intermetallic Fe₅Al₃ in Im-3m, No. 229, -1% equibiaxial strain in (001)
functional: DFT-r2SCAN
density of states within about 0.2 eV of the Fermi level: 0.699 states/eV per atom
spin polarisation near the Fermi level: -48.78 %
largest spin moment on one atom: 2.806 μB

C₃H₆NSb in C2/c, No. 15, pressure: 4 GPa
functional: BEEF-vdW
volume: 10.4 Å³/atom
experiment: C3H6NSb (C2/c) at ambient pressure: volume = 12.48 Å³/atom (173 K, diffraction)

ordered In₀.₂₅Al₀.₇₅P₀.₅Sb₀.₂₅As₀.₂₅ in Cm, No. 8, +1% equibiaxial strain in (100)
functional: DFT-r2SCAN
hole mass (harmonic mean over directions): 0.252 m_e
energy relative to the unstrained cell: 2.360 meV/atom
mean in-plane stress, positive in tension: 1.539 GPa

intermetallic Sc₅AuAg₄ in P4/mmm, No. 123
functional: DFT-PBEsol
bulk modulus: 96 GPa

intermetallic Ta₂W₃Mo₄ in P-3m1, No. 164
functional: DFT-r2SCAN
density of states within about 0.2 eV of the Fermi level: 0.386 states/eV per atom

cadmium beryllium sulfide CdBe₂S₃ in Cc, No. 9
functional: DFT-HSE06
theoretical band gap: 4.00 eV

Al₇P₂AsSb₄ in R3m, No. 160
functional: DFT-r2SCAN
formation energy: -0.37 eV/atom

ordered In₀.₅Al₀.₂₅Ga₀.₂₅Se in P1, No. 1, -1.6% equibiaxial strain in (010)
functional: DFT-PBEsol
lattice constant a: 6.068 Å
lattice constant b: 6.287 Å
lattice constant c: 6.733 Å
density: 5.269 g/cm³
mean distance to the nearest neighbour: 2.557 Å
shortest distance from Al to its first shell of neighbours: 2.401 Å

NbCo4Al in F-43m
functional: DFT-PBEsol
bulk modulus: 241 GPa

antiperovskite Sr₃GeO in Pnma, No. 62, -2.4% [010] uniaxial strain
functional: PBEsol0
remark: doubtful: the k-mesh, or the interpolation on it, may be too coarse
theoretical band gap: 1.31 eV

ordered K₂PtTe₁.₅Se₀.₅ in Cm, No. 8
functional: MACE-MPA-0 (machine-learned potential)
volume: 32.3 Å³/atom

potassium gallium arsenide K₂Ga₂As₃ in P2₁/c, No. 14
functional: AM05
hole mass (harmonic mean over directions): 0.379 m_e